| Compound | Space group | Case | Method | Remark | Result | experiment |
|---|---|---|---|---|---|---|
| Al₃Cu₂NiZrSc₂ | Amm2 | - | LDA | - | density of states within about 0.2 eV of the Fermi level 0.608 states/eV per atom | - |
| Cr₅RbS₈ | C2/m | +1% isotropic strain within the (001) plane | r²SCAN | - | net moment 1.1 μB/atom | - |
| Y₈Te₃ | R3̄m | at a pressure of 2 GPa | r²SCAN | - | volume 31 Å³/atom | - |
| VNbCaO₆ | P1̄ | P1̄ chemical order, 67% hetero-pairs | MACE-MPA-0 (machine-learned potential) | - | bulk modulus 84 GPa | - |
| Rb₂TeCl₄I₂ | I4/m | - | sX-LDA | - | volume 33 Å³/atom | - |
| USbTe | P4/nmm | - | HSE06 | - | density of states within about 0.2 eV of the Fermi level 0.297 states/eV per atom; spin polarisation near the Fermi level 55.58 %; largest spin moment on one atom 2.702 μB | ordered moment 1.93 μB (tetragonal P4/nmm, single crystal, for U, magnetization) |
| BiNb₂S₆ | C2/m | - | MACE-MPA-0 (machine-learned potential) | doubtful: it relaxed to a cell whose proportions differ from the given one's by over 8%; without LO-TO splitting | top optical phonon 328 cm-1 | - |
| NiCo₂Ru | Cm | - | PET-OMat-S (machine-learned potential) | without LO-TO splitting | top optical phonon 255 cm-1 | - |
| Mg₂BeTe₂Se | Cm | - | r²SCAN | - | mean electron mass 0.25 m_e | - |
| Cd₂Mg₂S₃Se | R3̄m | - | LDA | doubtful: the gap is so narrow that the bands may be inverted | hole mass (harmonic mean over directions) 0.413 m_e | - |
| Zn₂Ag₂Sr₃As₄ | P3̄m1 | at the lattice parameters of Sr₃Ag₂Zn₂P₄ | optPBE-vdW | - | density of states within about 0.4 eV of the Fermi level 0.091 states/eV per atom | - |
| Ge₄Si₇C | P3m1 | +1.5% isotropic strain within the (0001) plane | PET-MAD-S 1.6 (machine-learned potential) | - | energy relative to the unstrained cell 5.121 meV/atom; mean in-plane stress, positive in tension 2.763 GPa | - |